Calculated properties

Crystal; Symmetry; Case; Method; Remark; Result; measured
layered Li₂MnO₃; -; under 6 GPa; DFT-LDA; -; largest atomic spin magnetic moment 2.491 μ_B; Li2MnO3 (C2/m) at ambient pressure: ordered moment 2.296 μB (single crystal, for Mn, 10 K, single-crystal neutron diffraction)
TiSi3O8; P3; -; revPBE; -; me* 4.35 m₀; -
Co4Al3Fe; Im-3m; -; DFT (PBE); -; magnetic moment per atom 0.62 μB per atom; -
WP2; C2/m; at 4.5 GPa; r2SCAN meta-GGA; -; "unit-cell edge length a 8.425 Å; length of lattice vector b 3.160 Å; lattice parameter c 7.435 Å; calculated density 9.456 g/cm^3; average nearest-neighbour interatomic distance 2.368 Å; minimum first-shell distance around P 2.166 Å"; "WP2 (alpha, monoclinic OsGe2-type, C2/m): a = 8.49, b = 3.162, c = 7.456 Å (single crystal, single-crystal X-ray diffraction, on the paper's own axes); WP2 (α, C2/m) at ambient pressure: density 9.3 g/cm³"
cubic lithium zinc phosphide LiZnP; #216; ε_[001] = +1%, uniaxial; DFT-LDA; -; calculated bandgap 1.13 eV; unstrained LiZnP (F-43m): band gap 2.04 eV (optical measurement at room temperature)
In2GaAlS6; Cm; -; SevenNet-0 (machine-learned potential); without LO-TO splitting; maximum zone-center phonon frequency (no LO-TO splitting) 358 cm-1; -
trigonal chromium tungsten molybdenum nitride Cr₂WMoN₄; #156; P3m1 ordering, 9% unlike pairs; r2SCAN+rVV10; -; calculated bandgap 0.00 eV; -
cubic perovskite BaTiO₃; -; -; revPBE; -; average volume per atom 13.3 Å^3/atom; volume 12.86 Å³/atom (diffraction)
hexagonal La₂O₃; -; +1.5% equibiaxial strain in (0001); DFT (PBEsol); -; static dielectric constant 28.7; unstrained La2O3 (hexagonal, P-3m1): static permittivity 30
TiMoCo4; R-3m; -; r2SCAN meta-GGA; doubtful; "calculated density 8.468 g/cm^3; average nearest-neighbour interatomic distance 2.476 Å; unit-cell edge length a 4.712 Å; lattice parameter c 23.22 Å; average distance from the Mo site to its 16 nearest neighbors 2.796 Å"; -
rhombohedral zirconium molybdenum nitride ZrMoN₂; #166; -; r2SCAN meta-GGA; -; "mean density of states in a window of roughly ±0.2 eV centred on EF 0.522 states/eV per atom; Fermi velocity averaged over the Fermi surface 4.806 10⁵ m/s"; -
Co2Ni2SiGe; P3m1; -; PET-OMat-S (machine-learned potential); -; "modulus of rigidity (Hill average) 44.54 GPa; Young's modulus (Voigt–Reuss–Hill average) 124.3 GPa; c11 311.3 GPa; c12 216.0 GPa; c13 103.8 GPa; c33 326.4 GPa"; -
Ba3ZrSn2O9; Cmmm; -2.25% biaxial strain in the (001) plane; DFT (PBE); -; ⟨σ∥⟩ (tension positive) -7.491 GPa; -
hexagonal barium zirconium ruthenium oxide Ba₃ZrRu₂O₉; #194; -2.4% equibiaxial strain in (0001); DFT (PBEsol); -; out-of-plane strain normal to (0001) 1.763 %; -
NaSbF6; Fm-3m; -; DFT (PBEsol); -; me* 0.93 m₀; -
orthorhombic intermetallic Pd₅Al₃; #55; -; DFT (PBE); -; mean density of states in a window of roughly ±0.4 eV centred on EF 0.308 states/eV per atom; -
Sn4S7Se; Cm; -1% uniaxial strain along [001]; PBE+D3(BJ); -; me* 0.37 m₀; -
cubic AgNbO₃; -; -; PBE0; -; calculated bandgap 3.46 eV; AgNbO3 (phase not stated): band gap 2.9 eV
Sc5InN6; C2/m; +0.5% biaxial strain in the (001) plane; DFT (PBE); -; "strain energy per atom 0.623 meV per atom; ⟨σ∥⟩ (tension positive) 1.871 GPa"; -
lanarkite-type Pb₂MoO₅; -; ε_[010] = +2%, uniaxial; PET-OMat-S (machine-learned potential); -; average volume per atom 18.6 Å^3/atom; unstrained Pb2MoO5 (C2/m): volume 17.19 Å³/atom (293 K, diffraction)
orthorhombic Sn₂GeSiO₈; #47; -; rSCAN; -; harmonic mean of the directional hole effective masses 1.597 m₀; -
titanium sulfide TiS₂; -; freestanding sheet; rev-vdW-DF2; -; calculated bandgap 0.00 eV; -
rhombohedral Zr₅C₃Si₂; #166; under 3 GPa; DFT-LDA; -; relative volume change -1.613 %; -
rhombohedral AgNO₃; #160; -; PBEsol+D3; -; harmonic mean of the directional hole effective masses 2.070 m₀; -